{"formula": "Ba₂Pt₃CuSn₄", "sg": "P4̄m2", "case": "at 1 gigapascals", "xc": "PET-OMat-S (machine-learned potential)", "volume [Å³ per atom]": 24}
{"formula": "BaTi₂O₅", "sg": "Pnma", "case": "+1.5% isotropic strain within the (100) plane", "xc": "HSE", "calculated band gap [eV]": 4.4, "experiment": "unstrained BaTi2O5 (C2): band gap = 3.4 eV (single crystal, optical absorption edge)"}
{"formula": "MgSnP₂O₈", "sg": "C2/m", "case": "(010) plane strained biaxially by +1%, remaining dimensions unchanged", "xc": "r²SCAN", "remark": "doubtful", "hole mass (harmonic mean over directions) [m_e]": 2.069}
{"formula": "Y2LuZn6Al6", "sg": "Fmmm", "xc": "HSE", "lowest optical phonon at the zone centre (negative if imaginary) [cm⁻¹]": 58.99}
{"formula": "anticotunnite Li₂O", "case": "at 4 gigapascals", "xc": "LAK", "hole mass (harmonic mean over directions) [m_e]": 1.597}
{"formula": "K₃TaSeTe₃", "sg": "R3m", "case": "[0001] axis strained uniaxially by -1%", "xc": "HSE", "mean electron mass [electron masses]": 0.98}
{"formula": "HfSn₃S₇Se", "sg": "R3m", "case": "(0001) plane strained biaxially by -2.4%, remaining dimensions unchanged", "xc": "SCAN", "calculated band gap [eV]": 0.8}
{"formula": "Sr4Al6O12Te", "sg": "I-43m", "xc": "PBEsol0", "calculated smallest direct gap [eV]": 4.414}
{"formula": "Zr₂Al₂C₃", "sg": "C2/m", "xc": "GGA-PBEsol", "volume [Å³ per atom]": 13}
{"formula": "Pt3Au8", "sg": "C2/m", "xc": "LAK", "density of states within about 0.4 eV of the Fermi level [states/eV per atom]": 0.297}
{"formula": "Sn₂STe", "sg": "P4/mmm", "case": "constrained to the Pb₂STe lattice", "xc": "HSE", "calculated smallest direct gap [eV]": 0.253}
{"formula": "PbGe₂Si₅", "sg": "Pmm2", "case": "at 6 gigapascals", "xc": "GGA-PBEsol", "volume [Å³ per atom]": 21}